Calculated properties

We ran PBE+D3(BJ) on ReSSe (P63mc) and found that its density of states within about 0.2 eV of the Fermi level is 0.724 states/eV per atom. We ran LDA on zinc blende Sn0.5Ge0.5 (remark: doubtful) and found that its density of states within about 0.2 eV of the Fermi level is 0.037 states/eV per atom. We ran PBEsol on OsMgSr2O6 (Fm-3m) (+6.75% [110]/[001] shear strain) and found that its density of states within about 0.2 eV of the Fermi level is 0.434 states/eV per atom, its spin polarisation near the Fermi level is 45.13 %, its largest spin moment on one atom is 1.083 μB, its energy relative to the unstrained cell is 13.69 meV/atom and its shear stress is 5.334 GPa. We ran LDA (VWN) on SrRuO3 (I4/mcm) (+1.5% biaxial strain in the (110) plane) and found that its density of states within about 0.2 eV of the Fermi level is 0.699 states/eV per atom, its spin polarisation near the Fermi level is -12.08 % and its largest spin moment on one atom is 0.806 μB. In the lab, unstrained SrRuO3 (Pnma) shows an ordered moment of 1.4 μB (for Ru, neutron powder diffraction). When SbSe3 (P4/mmm) (+3.6% shear strain between [001] and [100]) is calculated with PBE, the density of states within about 0.2 eV of the Fermi level is 0.560 states/eV per atom. We ran LDA on NiPdFeMn (Cmmm) (external pressure of 1.5 GPa) (remark: doubtful) and found that its density of states within about 0.2 eV of the Fermi level is 1.169 states/eV per atom. When InPt2Sb (Pmn21) is calculated with r2SCAN, the density of states within about 0.2 eV of the Fermi level is 0.265 states/eV per atom. We ran PBEsol on YAl2 (Fd-3m) (+1% biaxial strain in the (001) plane) and found that its density of states within about 0.2 eV of the Fermi level is 0.599 states/eV per atom, its energy relative to the unstrained cell is 2.433 meV/atom and its mean in-plane stress, positive in tension is 1.919 GPa. We ran WC on GaAg4Mn2Si (R-3m) and found that its density of states within about 0.2 eV of the Fermi level is 0.321 states/eV per atom, its spin polarisation near the Fermi level is -15.21 % and its largest spin moment on one atom is 3.976 μB. We ran WC on Hf2S (dihafnium sulfide) (P63/mmc) and found that its density of states within about 0.2 eV of the Fermi level is 0.443 states/eV per atom. We ran PBE on BiSbTe3 (Immm) and found that its density of states within about 0.2 eV of the Fermi level is 0.668 states/eV per atom. We ran PBE on Ag6O2ClI (P4/mmm) (on the lattice of Na6O2ClI) (remark: doubtful) and found that its density of states within about 0.2 eV of the Fermi level is 0.103 states/eV per atom.